Simulation summary

HISS run on hexagonal Zr2N2Se(10-11) surface in P63/mmc, film 12.2 angstroms in thickness finished: ionization energy = 6.37 eV
AM05 run on HgZnSSe in P2221, (110) surface, 8.1 Å film finished: ionization energy = 5.59 eV
WC run on YInI6, neutral Y-on-In antisite in a sheet, 32-atom cell finished: ionization energy = 6.33 eV
HSE06+D3(BJ) run on rhombohedral Bi2PoSe2 in R3m, 2D slab, 1-layer slab (remark: doubtful) finished: ionization energy = 6.27 eV
DFT (LDA) run on orthorhombic CaSnO3 (calcium stannate) in Cmcm, (110) face, film 9.0 angstroms in thickness finished: ionization energy = 6.02 eV; vs experiment: CaSnO3 (Pnma): ionisation energy 8.305 eV (film, 12 nm, in situ UPS)
DFT-HSE06 run on monoclinic Cu2HgGeSSe3(010) surface in Cm, film 16.1 angstroms in thickness finished: ionization energy = 5.98 eV
DFT-PBEsol run on BaMnAs2O8 in C2/m, (110) surface, 8.9 Å film (remark: not the ground state) finished: ionization energy = 5.89 eV
DFT-PBEsol run on tetragonal ErSF(100) surface in P4/nmm, film 3.7 angstroms in thickness (remark: not the ground state) finished: ionization energy = 6.17 eV
HISS run on KLiS in P4/nmm, (100) surface, 17.1 Å film finished: ionization energy = 5.00 eV
TM run on monoclinic SrY2F8(001) surface in C2, film 10.3 angstroms in thickness finished: ionization energy = 8.17 eV
DFT-PBEsol run on tetragonal Ca2BeN2(100) surface in I4/mmm, film 3.5 angstroms in thickness finished: ionization energy = 1.82 eV
HSE12 run on monoclinic Ba4SbI5(010) surface in C2/m, film 10.1 angstroms in thickness finished: ionization energy = 4.13 eV
BEEF-vdW run on monoclinic ordered In0.875Ga0.125Se0.625S0.375 in Pm, 2D slab, 1-layer slab (remark: doubtful) finished: ionization energy = 6.25 eV
MS1 run on orthorhombic InBr2 (indium dibromide) in Pnna, (001) face, film 5.2 angstroms in thickness finished: ionization energy = 6.72 eV
DFT-HSE06 run on tetragonal YTaO4 (yttrium tantalate) in I41md, (100) face, film 10.4 angstroms in thickness finished: ionization energy = 7.67 eV
DFT-PBEsol run on trigonal PbAl2ZrO6(10-10) surface in P-3m1, film 6.0 angstroms in thickness finished: ionization energy = 5.21 eV
HISS run on orthorhombic CsHg2GaSe4(001) surface in I222, film 4.6 angstroms in thickness finished: ionization energy = 6.36 eV
HISS run on rhombohedral RbLi2BiCl6(11-20) surface in R-3, film 6.6 angstroms in thickness (remark: doubtful: the cells may differ in a second way, such as a distortion that only some of them made, so their differences needn't come from the stated change) finished: ionization energy = 8.20 eV
vdW-DF-cx run on hexagonal LiBaBi(11-20) surface in P63/mmc, film 9.9 angstroms in thickness finished: ionization energy = 2.66 eV
WC run on tetragonal ordered Mg0.5Cd0.25Zn0.25Se(100) surface in I-42m, film 8.9 angstroms in thickness finished: ionization energy = 5.85 eV
LAK run on tetragonal ordered In0.5Al0.5Bi(110) surface in I-42d, film 9.3 angstroms in thickness finished: ionization energy = 4.33 eV
vdW-DF3-opt1 run on orthorhombic InGeI3(110) surface in Cmcm, film 12.4 angstroms in thickness finished: ionization energy = 5.79 eV
DFT-PBEsol run on CaZnO2 in Pnma, (001) surface, 16.0 Å film finished: ionization energy = 6.07 eV
DFT-HSE06 run on monoclinic Cs2NH5(010) surface in Cm, film 4.4 angstroms in thickness finished: ionization energy = 3.71 eV
PBEsol+D3(BJ)+U run on rhombohedral LiDySe2(11-20) surface in R-3m, film 4.0 angstroms in thickness finished: ionization energy = 5.48 eV
WC run on monoclinic CsAuClF2(010) surface in C2/m, film 9.8 angstroms in thickness finished: ionization energy = 6.15 eV
DFT-r2SCAN run on monoclinic Ca4O3F2(110) surface in C2/m, film 12.6 angstroms in thickness finished: ionization energy = 4.02 eV
DFT-PBEsol run on monoclinic AgCuGeSe3(010) surface in Cc, film 12.1 angstroms in thickness finished: ionization energy = 4.93 eV
DFT (LDA) run on rhombohedral ordered Sn0.25Ge0.75Se0.75Te0.25(11-20) surface in R3m, film 8.1 angstroms in thickness finished: ionization energy = 5.07 eV
DFT-HSE06 run on rhombohedral In2Te3 (indium(III) telluride) in R-3c, (10-11) face, film 12.2 angstroms in thickness finished: ionization energy = 5.50 eV
r²SCAN+D3(BJ) run on monoclinic InTaO4 (indium tantalate) in C2/m, (001) face, film 6.6 angstroms in thickness finished: ionization energy = 8.30 eV
DFT-PBEsol run on Ac2SnAt2, sheet finished: ionization energy = 4.35 eV